DFT results

| Compound | Space group | Case | Method | Remark | Result | experiment |
|---|---|---|---|---|---|---|
| NiAgCu2 | P2, monoclinic | (001) biaxial strain, ε = +3% | DFT (PBEsol) | - | lattice constant a 4.586 Å; lattice constant b 5.439 Å; lattice constant c 4.396 Å; density 9.437 g/cm³; mean distance to the nearest neighbour 2.575 Å; shortest distance from Cu to its first shell of neighbours 2.557 Å | - |
| Zr10NiSnAs4 | I422, tetragonal | - | DFT (PBE) | - | lattice constant a 10.76 Å; lattice constant c 5.455 Å | - |
| CdZn3O4 | Amm2, orthorhombic | (001) biaxial strain, ε = +1% | DFT (PBE) | - | lattice constant a 3.380 Å; lattice constant b 6.816 Å; lattice constant c 9.405 Å; density 5.710 g/cm³; mean distance to the nearest neighbour 2.029 Å; shortest distance from Zn to its first shell of neighbours 1.978 Å | - |
| Mn2ZnO3 | Immm, orthorhombic | - | PBE+U | - | lattice constant a 3.125 Å; lattice constant b 4.470 Å; lattice constant c 9.438 Å | - |
| Cs2AgGaCl6 | P4/mmm, tetragonal | at 4 GPa | DFT (PBEsol) | - | lattice constant a 4.922 Å; lattice constant c 9.915 Å; density 4.536 g/cm³; mean distance to the nearest neighbour 2.597 Å; shortest distance from Ag to its first shell of neighbours 2.461 Å; longest distance from Ag to its first shell of neighbours 2.461 Å | - |
| Nb2Se3 | P2_1/m, monoclinic | (001) biaxial strain, ε = -0.5% | r2SCAN meta-GGA | - | lattice constant a 6.567 Å; lattice constant b 3.452 Å; lattice constant c 9.299 Å; density 6.859 g/cm³; mean distance to the nearest neighbour 2.576 Å; shortest distance from Nb to its first shell of neighbours 2.513 Å | Nb2Se3 (P21/m): a = 6.503, b = 3.434, c = 9.215 Å (diffraction, on the paper's own axes); unstrained Nb2Se3 (Mo2S3 type, P21/m): density 7.012 g/cm³ (X-ray density, X-ray diffraction) |
| GeSi5 | P3m1 | at 1 GPa | DFT (PBE) | - | lattice constant a 3.883 Å; lattice constant c 18.99 Å; density 2.853 g/cm³; mean distance to the nearest neighbour 2.364 Å; shortest distance from Ge to its first shell of neighbours 2.390 Å; longest distance from Ge to its first shell of neighbours 2.413 Å | - |
| Ca4SnPbO8 | P2/m, monoclinic | - | r2SCAN meta-GGA | - | lattice constant a 5.810 Å; lattice constant b 3.333 Å; lattice constant c 9.772 Å; density 5.390 g/cm³; mean distance to the nearest neighbour 2.193 Å; β of the conventional cell 90.22 ° | - |
| Gd2SeS | R-3m, rhombohedral | - | DFT (PBEsol) | - | lattice constant a 3.972 Å; lattice constant c 19.70 Å; density 7.878 g/cm³; mean distance to the nearest neighbour 2.787 Å | - |
| cubic perovskite CsPbBr3 | - | (111) biaxial strain, ε = +1.5% | DFT (PBEsol) | - | lattice constant a 5.886 Å; density 4.726 g/cm³; mean distance to the nearest neighbour 3.177 Å; shortest distance from Br to its first shell of neighbours 2.943 Å; longest distance from Br to its first shell of neighbours 2.943 Å; strain normal to the (111) plane -2.031 % | unstrained CsPbBr3 (cubic perovskite, Pm-3m): a = 5.874 Å; unstrained CsPbBr3 (orthorhombic, Pnma): density 4.87 g/cm³ (300 K) |
| Ag2Co7Sn3 | P3m1 | - | DFT (PBEsol) | - | lattice constant a 4.208 Å; lattice constant c 10.84 Å; density 9.835 g/cm³; mean distance to the nearest neighbour 2.504 Å | - |
| Mn6AlBSb | P-6, hexagonal | AFM stacking of FM (0001) layers | DFT (PBE) | - | lattice constant a 6.624 Å; lattice constant c 2.983 Å; density 7.166 g/cm³; mean distance to the nearest neighbour 2.312 Å | - |
| TaTi3Si4 | Pmmm, orthorhombic | ε_[001] = -1%, uniaxial | DFT (PBEsol) | - | lattice constant a 3.568 Å; lattice constant b 4.352 Å; lattice constant c 7.465 Å; density 6.258 g/cm³; mean distance to the nearest neighbour 2.574 Å; shortest distance from Si to its first shell of neighbours 2.555 Å | - |
| MnP-type FeP | Pnma, orthorhombic | (001) biaxial strain, ε = +1% | DFT (PBEsol) | not the ground state | lattice constant a 5.147 Å; lattice constant b 3.037 Å; lattice constant c 5.659 Å; density 6.519 g/cm³; mean distance to the nearest neighbour 2.208 Å; shortest distance from Fe to its first shell of neighbours 2.208 Å | FeP (orthorhombic MnP-type, Pnma): a = 5.203, b = 3.108, c = 5.802 Å (Pnma setting, powder X-ray diffraction, on the paper's own axes); unstrained FeP (Pnma): density 6.24 g/cm³ (X-ray) |
| Ca2WN2 | C2/m, monoclinic | (100) biaxial strain, ε = -1.5% | DFT (PBE) | - | lattice constant a 11.03 Å; lattice constant b 5.091 Å; lattice constant c 6.512 Å; density 5.916 g/cm³; mean distance to the nearest neighbour 2.121 Å; shortest distance from Ca to its first shell of neighbours 2.372 Å | - |
| YLuSi2O7 | C2/m, monoclinic | (100) biaxial strain, ε = -1% | r2SCAN meta-GGA | - | lattice constant a 10.54 Å; lattice constant b 8.823 Å; lattice constant c 6.762 Å; density 5.134 g/cm³; mean distance to the nearest neighbour 1.734 Å; shortest distance from Y to its first shell of neighbours 2.230 Å | - |
| Cd4PTe2Br | Pmm2, orthorhombic | ε_[100] = +0.8%, uniaxial | DFT (PBE) | - | lattice constant a 4.594 Å; lattice constant b 9.355 Å; lattice constant c 6.354 Å; density 4.960 g/cm³; mean distance to the nearest neighbour 2.659 Å; shortest distance from Te to its first shell of neighbours 2.778 Å | - |
| Pb2O3 | P2_1/c, monoclinic | - | DFT (PBEsol) | - | lattice constant a 7.557 Å; lattice constant b 5.651 Å; lattice constant c 7.807 Å; density 10.00 g/cm³; mean distance to the nearest neighbour 2.183 Å; β of the conventional cell 112.9 ° | density 10.05 g/cm³ (monoclinic) |
| corundum-type Ga2O3 | - | ε_[11-20] = -1.2%, uniaxial | DFT (PBEsol) | - | lattice constant a 5.009 Å; lattice constant c 13.49 Å; density 6.424 g/cm³; mean distance to the nearest neighbour 1.923 Å; shortest distance from O to its first shell of neighbours 1.921 Å; longest distance from O to its first shell of neighbours 2.092 Å | unstrained Ga2O3 (α (corundum type), R-3c): a = 4.979, c = 13.429 Å (297 K, X-ray diffraction); unstrained Ga2O3 (α, R-3c): density 6.44 g/cm³ (X-ray density) |
| MgSnO3 | R32, rhombohedral | - | DFT (PBEsol) | - | lattice constant a 5.256 Å; lattice constant c 14.19 Å; density 5.607 g/cm³; mean distance to the nearest neighbour 2.046 Å | - |
| GaAl5PSb4As | Pm, monoclinic | - | DFT (PBE) | - | lattice constant a 7.374 Å; lattice constant b 4.259 Å; lattice constant c 10.42 Å; density 4.046 g/cm³; mean distance to the nearest neighbour 2.546 Å; β of the conventional cell 90.03 ° | - |
| Ni9GaAl2 | P4/mmm, tetragonal | - | DFT-LDA | - | lattice constant a 3.486 Å; lattice constant c 10.46 Å; density 8.514 g/cm³; mean distance to the nearest neighbour 2.464 Å; shortest distance from Ga to its first shell of neighbours 2.465 Å; longest distance from Ga to its first shell of neighbours 2.468 Å | - |
| V3MnCP2 | P-62m, hexagonal | - | DFT (PBE) | - | lattice constant a 9.439 Å; lattice constant c 3.168 Å | - |
| Fe3NiTi2O8 | C2/c, monoclinic | - | PBE+U | - | lattice constant a 10.59 Å; lattice constant b 6.074 Å; lattice constant c 10.60 Å; β of the conventional cell 110.8 ° | - |